DFT results

| crystal | space group | method | remark | volume [Å³/atom] | experimental value |
|---|---|---|---|---|---|
| TiPtAuCu | I-4m2 | PBEsol | - | 15 | - |
| BaZnO2 | Cmcm | rigid-ion Morse (force field) | - | 15 | BaZnO2 (P3121): volume 17.00 Å³/atom (diffraction) |
| KTl2Br3 | Immm | HSE06 | - | 38 | - |
| Bi5Sb7 | Cm | PBEsol | - | 32 | - |
| LaPt3Al2 | Cmcm | PBEsol | - | 18 | - |
| Heusler MgNi2Sb | - | r2SCAN+rVV10 | - | 14 | volume 13.84 Å³/atom (diffraction) |
| chalcopyrite ZnGeSb2 | - | r2SCAN | - | 28 | - |
| Cd3Zn2TeSe4 | Cm | PET-MAD-S 1.6 (machine-learned potential) | - | 27 | - |
| Cu3SeSCl2 | C2 | PBEsol | - | 21 | - |
| β-RbCrCl3 | C2/m | PBEsol | not the ground state | 26 | - |
| In2Ga2BNP4 | Cm | PET-MAD-S 1.6 (machine-learned potential) | - | 18 | - |
| LuAu4 | I4/m | r2SCAN | - | 19 | - |
| TlInAl2Po4 | I422 | PBEsol | - | 31 | - |
| CdHg4STe4 | Imm2 | Stillinger-Weber (force field) | - | 32 | - |
| Ba2Rh | P-3m1 | LDA | - | 36 | - |
| Sn5GeSe6 | C2/m | MACE-MPA-0 (machine-learned potential) | - | 27 | - |
| HfZrTi6Pd8In4Sb4 | C2 | PBEsol | - | 20 | - |
| Sr3In2P4 | Pnnm | r2SCAN | - | 27 | - |
| Ba3Mg2 | P4/mmm | r2SCAN+SOC | - | 47 | - |
| Pb2SnSSe2 | Imm2 | PET-MAD-S 1.6 (machine-learned potential) | - | 28 | - |
| Hf3Ir2RhAl3 | P-62m | PBEsol | - | 17 | - |
| InGa4Sb5 | Imm2 | HSE06 | - | 30 | - |
| BaCa2La3Ge3Sn3 | C2 | PBEsol | - | 29 | - |
| Zr2WCr3 | R-3m | r2SCAN | - | 16 | - |